Within HSE06 hybrid DFT, the neutral lithium interstitial (Li_i) in rhombohedral Pb8S3SeTe4 (R-3m) (32-atom cell) is found to have a calculated largest energy gap near the Fermi level of 0.829 eV and a calculated E_LUMO − E_HOMO of 0.000 eV. A neutral native manganese interstitial (Mn_i) in rhombohedral BaMnS2O8 (R-3) (36-atom cell) was studied in HSEsol, where its calculated largest energy gap near the Fermi level equals 3.567 eV, its calculated E_LUMO − E_HOMO equals 3.567 eV, its net magnetic moment of the simulation cell (spin only) equals 20 μB and its largest atomic spin magnetic moment equals 4.471 μB. α-Mn2O3 (Ia-3) was studied in WC+U, where its calculated largest energy gap near the Fermi level equals 0.299 eV and its calculated E_LUMO − E_HOMO equals 0.000 eV. Experimentally, Mn2O3 (Ia-3) has a band gap of 1.4 eV (film, optical absorptance). Within HSE06 hybrid DFT, Zn substituting for Ga (site 2 of 2) in Ga3Al5As8 (Pmm2) (1 in 6) is found to have a calculated largest energy gap near the Fermi level of 1.776 eV and a calculated E_LUMO − E_HOMO of 0.000 eV. AgCu2PS4 (Pmn21) was studied in GW (G0W0@r2SCAN), where its calculated largest energy gap near the Fermi level equals 2.044 eV and its calculated E_LUMO − E_HOMO equals 2.044 eV. A neutral O vacancy (site 1 of 3) in Y3O4Cl (Cmcm) (32-atom cell) was studied in HSE06 hybrid DFT, where its calculated largest energy gap near the Fermi level equals 3.680 eV and its calculated E_LUMO − E_HOMO equals 1.716 eV. Within DFT (PBEsol), a neutral tellurium-on-indium antisite defect (Te_In) in tetragonal KInTe2 (I4/mcm) (32-atom cell) is found to have a calculated largest energy gap near the Fermi level of 0.508 eV and a calculated E_LUMO − E_HOMO of 0.000 eV. trigonal Ba3HfTi2O9 (P-3m1) was studied in DD-RSH-CAM, where its calculated largest energy gap near the Fermi level equals 4.825 eV and its calculated E_LUMO − E_HOMO equals 4.825 eV. Within HSE06 hybrid DFT, an iodine-for-selenium substitution (I_Se) in tetragonal ZrSnSe4 (I-4) (1 in 20) is found to have a calculated largest energy gap near the Fermi level of 1.415 eV and a calculated E_LUMO − E_HOMO of 0.000 eV. An aluminum-for-boron substitution (Al_B) (site 3 of 3) in orthorhombic BeB2C2 (Pmmn) (1 in 16) was studied in HSE06 hybrid DFT, where its calculated largest energy gap near the Fermi level equals 0.599 eV and its calculated E_LUMO − E_HOMO equals 0.599 eV. Within HSE06 hybrid DFT, a phosphorus-for-oxygen substitution (P_O) in cubic ordered Mg0.75Zn0.25O (P-43m) (1 in 16) is found to have a calculated largest energy gap near the Fermi level of 1.522 eV, a calculated E_LUMO − E_HOMO of 0.605 eV, a net magnetic moment of the simulation cell (spin only) of 1 μB and a largest atomic spin magnetic moment of 0.337 μB. A tellurium-for-selenium substitution (Te_Se) (site 1 of 2) in monoclinic Cu3PSSe3 (Cm) (1 in 12) was studied in M06-2X, where its calculated largest energy gap near the Fermi level equals 3.583 eV and its calculated E_LUMO − E_HOMO equals 3.583 eV. S substituting for O (next to 2 Al and 1 Ti) in beta-Al2TiO5 (Cmcm) (1 in 30) was studied in RS-DDH, where its calculated largest energy gap near the Fermi level equals 4.711 eV and its calculated E_LUMO − E_HOMO equals 4.711 eV. rhombohedral Sr4IrO6 (R-3c) was studied in BEEF-vdW, where its calculated largest energy gap near the Fermi level equals 2.294 eV and its calculated E_LUMO − E_HOMO equals 0.000 eV. Within r2SCAN meta-GGA, a chlorine-for-sulfur substitution (Cl_S) (site 4 of 5) in rhombohedral MgZn5S5Se (R3m) (1 in 20) is found to have a calculated largest energy gap near the Fermi level of 2.070 eV and a calculated E_LUMO − E_HOMO of 0.000 eV. An antimony-for-selenium substitution (Sb_Se) in tetragonal MgZn2SSe2 (I-4m2) (1 in 10) was studied in r2SCAN meta-GGA (remark: doubtful), where its calculated largest energy gap near the Fermi level equals 1.100 eV. Na substituting for Cu in chalcopyrite CuAlSe2 (I-42d) (1 in 8) was studied in HSE06 hybrid DFT, where its calculated largest energy gap near the Fermi level equals 2.329 eV and its calculated E_LUMO − E_HOMO equals 2.329 eV. In experiments on undoped CuAlSe2 (chalcopyrite, I-42d), the band gap is 2.65 eV (110 K, direct). Within HSE06 hybrid DFT, an antimony-for-tellurium substitution (Sb_Te) (next to 2 Cd and 2 Zn) in orthorhombic CdZn3Se2Te2 (Amm2) (1 in 8) is found to have a calculated largest energy gap near the Fermi level of 0.475 eV, a calculated E_LUMO − E_HOMO of 0.475 eV, a net magnetic moment of the simulation cell (spin only) of 1 μB and a largest atomic spin magnetic moment of 0.260 μB. In substituting for Hf in 1T-HfSe2 (P-3m1) (5.56% In) was studied in HSE06+D3(BJ), where its calculated largest energy gap near the Fermi level equals 0.680 eV and its calculated E_LUMO − E_HOMO equals 0.000 eV. In the lab, undoped HfSe2 (P-3m1) shows a band gap of 1.1 eV. Within HSE06 hybrid DFT, a lead-for-mercury substitution (Pb_Hg) in cinnabar-type HgO (1 in 12) is found to have a calculated largest energy gap near the Fermi level of 1.852 eV and a calculated E_LUMO − E_HOMO of 1.852 eV. Experimentally, undoped HgO (Pnma) has a band gap of 2.2 eV. Within HSE06 hybrid DFT, Se substituting for O (14-fold site) in La3SiN3O2 (Fmm2) (1 in 8) is found to have a calculated largest energy gap near the Fermi level of 2.795 eV and a calculated E_LUMO − E_HOMO of 2.795 eV. Si substituting for P in chalcopyrite ZnGeP2 (I-42d) (1 in 16) was studied in r2SCAN meta-GGA, where its calculated largest energy gap near the Fermi level equals 1.085 eV and its calculated E_LUMO − E_HOMO equals 0.000 eV. Measurements on undoped ZnGeP2 (I-42d) find a band gap of 2.0 eV (single crystal, absorption edge and electroreflectance). Within HSE06 hybrid DFT, orthorhombic SiO2 (Ibam) is found to have a calculated largest energy gap near the Fermi level of 7.517 eV and a calculated E_LUMO − E_HOMO of 7.517 eV. In the lab, SiO2 (P3221) shows an optical gap of 8.5 eV (the onset of absorption, not the exciton's peak, at 80 K, by optical absorption, on a single crystal). A bismuth-for-mercury substitution (Bi_Hg) (site 2 of 2) in trigonal MgHgZnS3 (P3m1) (1 in 8) was studied in DD-r2SCANH (remark: doubtful: a missing or small moment may come from starting with too little spin, or none), where its calculated largest energy gap near the Fermi level equals 1.702 eV, its calculated E_LUMO − E_HOMO equals 0.000 eV, its net magnetic moment of the simulation cell (spin only) equals 0.000 μB and its largest atomic spin magnetic moment equals 0.000 μB.